Simulation summary

DFT (PBE) predicts that InAl6PAs6 (Imm2) has a calculated density of 3.757 g/cm^3, a mean nearest-neighbor separation of 2.479 Å, a cell parameter a of 4.074 Å, a b-axis length of 4.074 Å, a lattice constant c of 40.33 Å and an average In-site bond length (4 nearest neighbors) of 2.630 Å.
PET-OMat-S (machine-learned potential) predicts that a free-standing 2D crystal of WNbTe₄ (+1.5% in-plane uniaxial strain perpendicular to the shortest lattice vector) has a total energy per atom referenced to zero strain of 1.336 meV/atom and a 2D uniaxial stress σ (positive in tension) of 0.758 N/m.
DFT-LDA gives ordered Ta₀.₅Nb₀.₅Co₃ (#187) an E_f of -0.32 eV per atom.
PET-MAD-S 1.6 (machine-learned potential) gives Zn₂CdS₃ (#146) (biaxial ε_∥ = +1%, (0001) plane) a total energy per atom referenced to zero strain of 1.447 meV/atom and a mean in-plane normal stress in the tension-positive convention of 1.123 GPa.
MACE-MPA-0 (machine-learned potential) gives CuAu-I-type GaSb₀.₅As₀.₅ (biaxial ε_∥ = -1.6%, (110) plane) a volume per atom of 26.3 A^3/atom.
DFT (PBEsol) gives ordered Ge₀.₂₅Si₀.₇₅O₂ (#65) (biaxial ε_∥ = +2.4%, (001) plane) a longest O–neighbour distance in the first coordination sphere of 1.955 Å and a (001) out-of-plane strain of -1.196 %.
DFT (PBE) gives CoScB₄ (#55) a total magnetic moment per atom of 0.00 μB/atom.
PBE+D3(BJ) predicts that MoVS2Se2 (P-6m2) (+2.4% biaxial strain in the (0001) plane, other dimensions held) has an electronic density of states near the Fermi level (within about 0.2 eV) of 0.188 states/eV per atom, an electron spin polarization in an energy window around E_F of -25.07 %, a largest single-site spin moment (m_max) of 0.886 μB, a total energy per atom referenced to zero strain of 13.79 meV/atom and a mean in-plane normal stress in the tension-positive convention of 4.992 GPa.
DFT (PBEsol) gives AlGaAsSb (#160) (shear strain of +3% between the [1-100] and [11-20] directions) a mean nearest-neighbor separation of 2.502 Å, a min. As–1NN distance of 2.459 Å and a longest As–neighbour distance in the first coordination sphere of 2.534 Å.
Stillinger-Weber (force field) gives ordered Cd₀.₅Hg₀.₅Se (#156) (-1.5% uniaxial deformation along [1-100]) (remark: without LO-TO splitting) a maximum zone-center phonon frequency (no LO-TO splitting) of 251 cm-1.
r2SCAN meta-GGA gives ordered W₀.₅Mo₀.₅N (#51) (+3% uniaxial deformation along [010]) an electronic density of states near the Fermi level (within about 0.2 eV) of 0.396 states/eV per atom, a total energy per atom referenced to zero strain of 13.47 meV/atom and a uniaxial normal stress (compression negative) of 14.20 GPa.
DFT-LDA predicts that AlBP₂ (#160) has a volume per atom of 15.5 A^3/atom.
Measurements on unstrained LiGeNbO5 (Pnma) find a volume of 12.18 Å³/atom (diffraction). PET-OMAD-S (machine-learned potential) gives LiGeNbO5 (Pnma) (-1.5% uniaxial strain along [100]) a volume per atom of 12.2 A^3/atom.
DFT (PBEsol) predicts that a free-standing 2D crystal of FeTe (remark: doubtful: the cells may be in different spin or electronic states, so their differences needn't come from the stated change) has a min. optical phonon freq. at Γ (imag. as negative) of 88.62 cm-1.
Experimentally, Au (Fm-3m) has a volume of 16.96 Å³/atom (diffraction). RPBE gives Au (Im-3m) a volume per atom of 18.5 A^3/atom.
PET-MAD-S 1.6 (machine-learned potential) gives PtCs₂Br₃F₃ (#42) an E_f of -1.84 eV per atom.